Calculated properties

With WC, we obtain for the (001) surface of orthorhombic NiGe (t_film = 8.5 Å) (remark: doubtful) a N(E) within ~0.2 eV of EF of 0.508 states/eV per atom.

With DFT-PBE, we obtain for orthorhombic TaNbAsP [Imm2] a N(E) within ~0.2 eV of EF of 0.171 states/eV per atom.

Calculations on the (110) surface of B2 NiAl [Pm-3m] (t_film = 6.1 Å) with DFT-PBEsol yield a N(E) within ~0.2 eV of EF of 0.477 states/eV per atom.

With revPBE, we obtain for tetragonal copper silicide (Cu3Si) [I4/mmm] a N(E) within ~0.2 eV of EF of 0.238 states/eV per atom and a mean Fermi velocity ⟨vF⟩ of 8.945 10⁵ m/s.

Calculations on the (11-20) surface of TiS [P-6m2] (9.7 Å film) with DFT (LDA) yield a N(E) within ~0.2 eV of EF of 0.947 states/eV per atom.

With PW91, we obtain for orthorhombic Ag-Cu-Al compound AgCuAl2 [Imm2] a N(E) within ~0.2 eV of EF of 0.253 states/eV per atom, a mean Fermi velocity ⟨vF⟩ of 9.164 10⁵ m/s, a GH of 37.40 GPa, a VRH Young's modulus of 99.97 GPa, a Poisson's ratio (Voigt–Reuss–Hill average) of 0.337 and a speed of sound (longitudinal, polycrystalline) of 5.002 km s⁻¹.

Calculations on the (110) surface of B2 CoAl [Pm-3m] (10.1 Å film) with DFT-PBEsol yield a N(E) within ~0.2 eV of EF of 0.595 states/eV per atom.

Calculations on the (010) surface of WMo [Cmmm] (4.5 Å film) with PBE+rVV10L (remark: doubtful) yield a N(E) within ~0.2 eV of EF of 1.210 states/eV per atom.

With DFT-PBE, we obtain for a (100) film of HfSi (about 14 Å thick, with Pd for the outermost Hf) a N(E) within ~0.2 eV of EF of 0.407 states/eV per atom.

With DFT (LDA), we obtain for the (110) surface of orthorhombic titanium tantalum silicide (TiTaSi4) [F222] (t_film = 8.3 Å) a N(E) within ~0.2 eV of EF of 0.560 states/eV per atom.

With DFT-PBE, we obtain for a (001) film of Cu (about 11 Å thick, with Pd for the outermost Cu) a N(E) within ~0.2 eV of EF of 0.521 states/eV per atom.

Calculations on the (010) surface of monoclinic PtPdGeSi [P2_1/m] (t_film = 3.6 Å) with DFT-PBEsol yield a N(E) within ~0.2 eV of EF of 0.628 states/eV per atom.

Calculations on the (111) surface of bcc Fe [Im-3m] (t_film = 4.8 Å) with DFT-PBEsol (remark: doubtful) yield a N(E) within ~0.2 eV of EF of 1.184 states/eV per atom and a DOS spin polarization near EF of -30.56 %.

Calculations on a sheet of orthorhombic tantalum rhodium telluride (TaRhTe4) [Pmn2_1] (layer number N = 1) with PBE+D3(BJ) (remark: doubtful) yield a N(E) within ~0.2 eV of EF of 0.154 states/eV per atom.

With DFT-r2SCAN, we obtain for the (010) surface of monoclinic Ti-Cu-Al compound Ti2CuAl3 [Cm] (t_film = 5.8 Å) a N(E) within ~0.2 eV of EF of 0.880 states/eV per atom.

Calculations on the (100) surface of orthorhombic palladium nickel germanide (PdNiGe2) [Pmn2_1] (t_film = 3.5 Å) with DFT-PBEsol yield a N(E) within ~0.2 eV of EF of 0.650 states/eV per atom.

In the lab, Ni0.5Pt0.5 (alloy, Fm-3m) shows an ordered moment of 0.28 μB (for Ni, magnetic diffuse neutron scattering). Calculations on L10 NiPt [P4/mmm] with DFT-PBEsol yield a N(E) within ~0.2 eV of EF of 1.531 states/eV per atom, a mean Fermi velocity ⟨vF⟩ of 3.215 10⁵ m/s, a DOS spin polarization near EF of -40.91 % and a maximum site-projected spin moment of 0.644 μB.

Calculations on the (001) surface of TiNbN2 [I41/amd] (4.3 Å film) with optB86b-vdW yield a N(E) within ~0.2 eV of EF of 0.724 states/eV per atom.

With DFT-PBE, we obtain for the (100) surface of tetragonal Sr2CuO2Br2 [I4/mmm] (t_film = 4.0 Å) a N(E) within ~0.2 eV of EF of 0.240 states/eV per atom.

Calculations on the (010) surface of monoclinic platinum palladium silicide (PtPdSi2) [P2_1/m] (t_film = 7.1 Å) with DFT-PBE yield a N(E) within ~0.2 eV of EF of 0.364 states/eV per atom.

Calculations on a (001) film of Li-Ag compound LiAg2 (film thickness ca. 14 Å, {0001} surface in the underlying hexagonal setting) with DFT-PBEsol yield a N(E) within ~0.2 eV of EF of 0.300 states/eV per atom.

With DFT (LDA), we obtain for the (11-20) surface of Zr2AlC MAX phase [P6_3/mmc] (t_film = 8.2 Å) a N(E) within ~0.2 eV of EF of 0.745 states/eV per atom.

Calculations on the (10-10) surface of hexagonal iron selenide (FeSe) [P6_3mc] (t_film = 13.5 Å) with DFT-PBE (remark: not the ground state) yield a N(E) within ~0.2 eV of EF of 1.123 states/eV per atom, a DOS spin polarization near EF of -40.25 % and a maximum site-projected spin moment of 2.960 μB.

With DFT-PBE, we obtain for a (100) film of WGeSi (approx. thickness 8 Å, C instead of the outermost Ge) a N(E) within ~0.2 eV of EF of 0.468 states/eV per atom.

With WC, we obtain for the (110) surface of cubic Li-Au-Ga compound Li2AuGa [F-43m] (t_film = 6.5 Å) a N(E) within ~0.2 eV of EF of 0.359 states/eV per atom.

Calculations on the (0001) surface of D019 Ni3Sn (t_film = 6.4 Å) with DFT-PBEsol (remark: doubtful) yield a N(E) within ~0.2 eV of EF of 1.143 states/eV per atom.

Calculations on the (100) surface of tetragonal LaCuSbO [P4/nmm] (t_film = 8.2 Å) with DFT-r2SCAN yield a N(E) within ~0.2 eV of EF of 0.333 states/eV per atom.

Calculations on the (100) surface of MoFeGa [I4mm] (4.3 Å film) with revPBE (remark: doubtful) yield a N(E) within ~0.2 eV of EF of 1.343 states/eV per atom.

With DFT-PBE, we obtain for the (100) surface of orthorhombic Pd-Fe compound Pd3Fe [Pmmn] (t_film = 6.7 Å) a N(E) within ~0.2 eV of EF of 0.975 states/eV per atom, a DOS spin polarization near EF of -46.64 % and a maximum site-projected spin moment of 3.370 μB.

Calculations on the (001) surface of monoclinic Mn-Fe compound MnFe6 [C2/m] (t_film = 11.3 Å) with DFT-PBE (remark: doubtful) yield a N(E) within ~0.2 eV of EF of 1.252 states/eV per atom, a DOS spin polarization near EF of -7.70 % and a maximum site-projected spin moment of 2.679 μB.

With DFT-PBE, we obtain for tetragonal yttrium nickel germanide (YNi2Ge2) [I4/mmm] a N(E) within ~0.2 eV of EF of 0.676 states/eV per atom.

With PBE+D3(BJ), we obtain for a sheet of tetragonal In2SbBi [P4mm] (2-layer stack) (remark: doubtful) a N(E) within ~0.2 eV of EF of 0.255 states/eV per atom.